First-principles data

HSE06 predicts that tetragonal Ca2VO4 in I-42d, no. 122 (spins antiparallel between neighbouring (001) planes) has a calculated minimum direct energy gap of 2.884 eV, a maximum spin magnetic moment on a single atom of 0.920 μ_B and a median optical transition energy E_med of 10.25 eV.
PBE0 gives Sc2GeSe4 in Fd-3m a calculated minimum direct energy gap of 1.934 eV.
B3LYP gives rhombohedral LuSiO in R-3m, no. 166 ([11-20]–[1-100] shear strain: +2.25%) a calculated minimum direct energy gap of 2.131 eV, an E_strained − E_unstrained of 1.851 meV/atom and a shearing stress of 1.569 GPa.
Experimentally, unstrained Pb2GeSe4 (I-43d) has a band gap of 1.42 eV (optical). HSE06 predicts that monoclinic Pb2GeSe4 in P21/m, no. 11 (cell parameters taken from Ba2GeSe4) has a calculated minimum direct energy gap of 1.617 eV.
PBEsol gives monoclinic Pb4SSe2Te in C2/m, no. 12 (biaxial ε∥ = -1.5%, (001) plane) (remark: doubtful: the gap is so narrow that the bands may be crossed or inverted) a calculated minimum direct energy gap of 0.232 eV.
LAK predicts that monoclinic TaMoReSe6 in Cm, no. 8 ([001]–[010] shear strain: +2.25%) has a calculated minimum direct energy gap of 1.101 eV.
LC-ωPBE predicts that orthorhombic GaAl4As4Sb in Imm2, no. 44 (+1.5% biaxial strain parallel to (001), zero out-of-plane strain) (remark: doubtful: the k-mesh, or the interpolation on it, may be too coarse) has a calculated minimum direct energy gap of 7.168 eV.
When unstrained Ag3PS4 (Pmn21) is measured, the band gap is 2.43 eV (powder, diffuse reflectance). HSE06 predicts that Ag3PS4 in Pmn21 (-2.4% uniaxial strain along [010]) has a calculated minimum direct energy gap of 2.216 eV.
HSE06 gives monoclinic NaP3O8 in C2/m, no. 12 (-3% uniaxial strain parallel to [001]) a calculated minimum direct energy gap of 6.924 eV.
HSE06 predicts that Ba3RhC3N3 in P63/m (at 4 GPa) has a calculated minimum direct energy gap of 1.714 eV.
HSEsol+SOC gives orthorhombic CsInHgSe2 in Cmme, no. 67 (remark: doubtful: the gap is so narrow that the bands may be crossed or inverted) a calculated minimum direct energy gap of 0.136 eV.
LDA predicts that cubic Tl2LiGaF6 in Fm-3m, no. 225 has a calculated minimum direct energy gap of 3.943 eV.